According to vdW-DF2, NaInS2 (R-3m) has a formation energy of -1.07 eV atom⁻¹.

According to SevenNet-l3i5 (machine-learned potential), Ca$_{2}$Zn$_{2}$OSe$_{2}$F$_{2}$ (No. 139) has a formation energy of -2.08 eV atom⁻¹.

At the r2SCAN+D4 level, BaCd3Te4 (P4/mmm) shows a formation energy of -0.70 eV atom⁻¹.

At the SOGGA level, Ta$_{2}$W$_{4}$Ru (No. 166) shows a formation energy of -0.09 eV atom⁻¹.

According to HSE06, Pb$_{3}$CdSe$_{2}$Te$_{2}$ (No. 160) has a formation energy of -0.42 eV atom⁻¹.

At the rSCAN level, Au$_{3}$NbSe$_{2}$Te$_{2}$ (No. 35) (remark: doubtful: it includes the strain energy of another functional's geometry) shows a formation energy of -0.35 eV atom⁻¹.

At the PBEsol level, Fr$_{3}$AtI$_{2}$Br$_{3}$Cl$_{3}$ (No. 8) shows a formation energy of -1.19 eV atom⁻¹.

At the PET-MAD-S 1.6 (machine-learned potential) level, K2SnZn2Te4 (C2/m) shows a formation energy of -0.77 eV atom⁻¹.

According to MS-B86bl, Pd3FeCu2 (P4/mmm) has a formation energy of -0.15 eV atom⁻¹.

According to PBEsol, SrAlSiO$_{4}$F (No. 15) has a formation energy of -3.19 eV atom⁻¹.

According to HSE06, Y2S (P63mc) has a formation energy of -1.47 eV atom⁻¹.

According to AM05, Mn$_{3}$Fe$_{5}$ (No. 155) (remark: doubtful: it includes the strain energy of another functional's geometry) has a formation energy of 0.46 eV atom⁻¹.

According to PET-OMat-S (machine-learned potential), LiAg2SbS4 (I-4) has a formation energy of -0.37 eV atom⁻¹.

According to PBEsol+D3(BJ), RbIF2 (P63/mmc) has a formation energy of -2.14 eV atom⁻¹.

At the optB86b-vdW level, Ni3Sn-type LaAl3 (P63/mmc) shows a formation energy of -0.47 eV atom⁻¹. Measurements on it find a formation enthalpy of -176 kJ/mol (powder, direct calorimetry).

At the PBEsol level, LaBS$_{3}$ (No. 12) shows a formation energy of -1.32 eV atom⁻¹.

At the PBEsol level, ScGa$_{2}$AlN$_{4}$ (No. 10) shows a formation energy of -0.90 eV atom⁻¹.

According to PET-OMat-S (machine-learned potential), vanadium tetraphosphide (No. 15) has a formation energy of -0.34 eV atom⁻¹.

According to PBEsol, Ir$_{2}$Au$_{5}$ (No. 12) has a formation energy of 0.32 eV atom⁻¹.

At the r2SCAN+rVV10 level, TaCr2N (Cmmm) shows a formation energy of -0.36 eV atom⁻¹.

At the AM05 level, CsNa$_{2}$P (No. 59) shows a formation energy of -0.24 eV atom⁻¹.

According to OFR2, TaAgAl$_{2}$ (No. 123) has a formation energy of -0.16 eV atom⁻¹.

At the LDA level, SnGeSb$_{2}$S$_{5}$ (No. 160) (remark: doubtful: it includes the strain energy of another functional's geometry) shows a formation energy of -0.30 eV atom⁻¹.

According to PBEsol, TiMoSi$_{2}$ (No. 12) has a formation energy of -0.39 eV atom⁻¹.

According to OFR2, Zr$_{3}$Pt$_{2}$PdZn$_{3}$ (No. 189) (remark: doubtful: it includes the strain energy of another functional's geometry) has a formation energy of -0.78 eV atom⁻¹.

At the PBEsol level, La$_{3}$CaMg$_{2}$ (No. 123) shows a formation energy of -0.03 eV atom⁻¹.

At the PBEsol level, Sr$_{2}$BiCl (No. 166) shows a formation energy of -1.46 eV atom⁻¹.

According to PBEsol, NaYSSe (No. 160) has a formation energy of -1.80 eV atom⁻¹.

According to PET-OMat-S (machine-learned potential), LiInSb (No. 164) has a formation energy of -0.32 eV atom⁻¹.

According to PBEsol, YPdP (No. 194) has a formation energy of -1.33 eV atom⁻¹.

According to PET-OMat-S (machine-learned potential), Sc$_{2}$NiZnSi$_{2}$ (No. 25) has a formation energy of -0.68 eV atom⁻¹.

At the rVV10 level, Ga$_{4}$SeS$_{5}$ (No. 8) shows a formation energy of -0.66 eV atom⁻¹.